Computed values

1. BaLaNi2P2 [P-3m1]: PBEsol formation energy from the elements -1.03 eV/atom
2. ZnGa4P4S [R3m]: LDA (remark: doubtful: it includes the strain energy of another functional's geometry) formation energy from the elements -0.49 eV/atom
3. InGa2Sb3 [Pmm2]: PET-MAD-S 1.6 (machine-learned potential) formation energy from the elements -0.22 eV/atom
4. CsKLuInCl6 [R3]: LDA (remark: doubtful: it includes the strain energy of another functional's geometry) formation energy from the elements -2.01 eV/atom
5. Cu5S4Te [R3m]: PBEsol formation energy from the elements -0.17 eV/atom
6. Au2ZnSnSeTe3 [Cm]: vdW-DF2 formation energy from the elements -0.20 eV/atom
7. Ta2WAl3 intermetallic [R-3m]: HSE06 formation energy from the elements -0.23 eV/atom
8. cesium magnesium beryllium fluoride (CsMgBeF5) [P1]: HSE06 formation energy from the elements -3.36 eV/atom
9. YPt4In intermetallic [F-43m]: vdW-DF-cx (remark: doubtful: it includes the strain energy of another functional's geometry) formation energy from the elements -0.81 eV/atom
10. Zr2PtS4Se2 [P3m1]: LDA (remark: doubtful: it includes the strain energy of another functional's geometry) formation energy from the elements -1.21 eV/atom
11. Cd5SeTe4 [R3m]: rev-vdW-DF2 (remark: doubtful: it includes the strain energy of another functional's geometry) formation energy from the elements -0.41 eV/atom
12. RuCuGa2 [P4/mmm]: HSE06 (remark: doubtful: it includes the strain energy of another functional's geometry) formation energy from the elements -0.30 eV/atom
13. Ti2WCu [P4/mmm]: HSE06 formation energy from the elements 0.00 eV/atom
14. ScNi [Pm-3m]: HSE06 formation energy from the elements -0.50 eV/atom; vs measured: formation enthalpy -89.4 kJ/mol, or -0.4633 eV/atom (powder, direct synthesis calorimetry)
15. manganese disilicide [P4/mmm]: RPA@PBEsol (remark: doubtful: it includes the strain energy of another functional's geometry) formation energy from the elements -0.25 eV/atom
16. niobium zirconium carbide (NbZr3C4) [Pmmm]: SCAN (remark: doubtful: it includes the strain energy of another functional's geometry) formation energy from the elements -0.97 eV/atom
17. TaTi3CN3 [P-6m2]: PBEsol formation energy from the elements -1.34 eV/atom
18. AuCu4Sn intermetallic [F-43m]: MS1 formation energy from the elements -0.02 eV/atom
19. Mn8B3C [P422]: LDA (remark: doubtful: it includes the strain energy of another functional's geometry) formation energy from the elements -0.35 eV/atom
20. CuInSn intermetallic [P4/nmm]: HSE06 (remark: doubtful: it includes the strain energy of another functional's geometry) formation energy from the elements -0.01 eV/atom
21. Cd2Pb2SSe3 [P3m1]: rMS-RPBEl formation energy from the elements -0.41 eV/atom
22. NaCaAsO4 [I-4]: SevenNet-l3i5 (machine-learned potential) formation energy from the elements -1.96 eV/atom
23. SrMg2P2 [P-3m1]: r2SCAN formation energy from the elements -1.15 eV/atom
24. Cu2ZnSnS2Se2 [Fmm2]: LDA formation energy from the elements -0.47 eV/atom